Computed values

## In2AlGaS4 (C2)
DFT-LDA results
V/N: 24 A^3/atom

## InCs2As (Amm2, No. 38)
r2SCAN meta-GGA results
V/N: 44 A^3/atom

## In5Sb3Te3 (Pmm2)
PET-OMat-S (machine-learned potential) results
V/N: 38 A^3/atom

## FrLuSe2 (R-3m), -0.8% biaxial strain in the (10-10) plane
r²SCAN+SOC results
V/N: 32 A^3/atom

## SiGe9 (I-4m2, No. 119)
DFT (PBEsol) results
V/N: 23 A^3/atom

## zincite (ZnO)
HSE06 hybrid DFT results
V/N: 12 A^3/atom
measured: volume = 11.80 Å³/atom (diffraction)

## Ir2RuW (Ama2, No. 40)
DFT (PBEsol) results
V/N: 14 A^3/atom

## Ti2BaN3 (Immm, No. 71)
MACE-MPA-0 (machine-learned potential) results
V/N: 14 A^3/atom

## Ge (P21/m, No. 11)
Tersoff (force field) results
V/N: 24 A^3/atom
measured: Ge (Fd-3m): volume = 22.64 Å³/atom (298 K, diffraction)

## NbWRu6Si4 (I4/mmm), +1% uniaxial strain along [001]
WC results
V/N: 13 A^3/atom

## In3PAs2 (Imm2, No. 44)
PET-MAD-S 1.6 (machine-learned potential) results
V/N: 27 A^3/atom

## SnCa6O8 (Fm-3m, No. 225)
r2SCAN meta-GGA results
V/N: 14 A^3/atom

## Ni3ZnY2 (R-3m, No. 166)
rVV10 results
V/N: 17 A^3/atom

## Sn2Ag (I4/mcm, No. 140)
DFT (PBEsol) results
V/N: 23 A^3/atom

## Ga2Au2Ba (I4/mmm, No. 139), +0.75% uniaxial strain along [001]
DFT (PBEsol) results
V/N: 22 A^3/atom

## CdMg4SSe4 (Imm2, No. 44)
r2SCAN meta-GGA results
V/N: 26 A^3/atom

## AuTa3 (P4/mmm, No. 123)
r2SCAN meta-GGA results
V/N: 18 A^3/atom
measured: AuTa3 (Pm-3n): volume = 17.78 Å³/atom (diffraction)

## SnNiF6 (R-3, No. 148)
DFT (PBEsol) results
V/N: 13 A^3/atom
measured: volume = 13.18 Å³/atom (diffraction)

## Hg4S3Te (Amm2, No. 38)
optB86b-vdW results
V/N: 29 A^3/atom

## SnCu2BeS4 (I-42m, No. 121)
PET-OMat-S (machine-learned potential) results
V/N: 19 A^3/atom

## Cu2Ni3Lu (P6/mmm, No. 191)
r2SCAN meta-GGA results
V/N: 13 A^3/atom

## gamma-InSe (R3m, No. 160), +2.4% biaxial strain in the (0001) plane
PET-OMat-S+D3(BJ) (machine-learned potential) results
V/N: 30 A^3/atom

## BiLiNa3Cs2As (Pm, No. 6)
r²SCAN+D3(BJ) results
V/N: 35 A^3/atom

## Zr4Te3Se (I4mm, No. 107)
r²SCAN+D3(BJ)-ATM results
V/N: 24 A^3/atom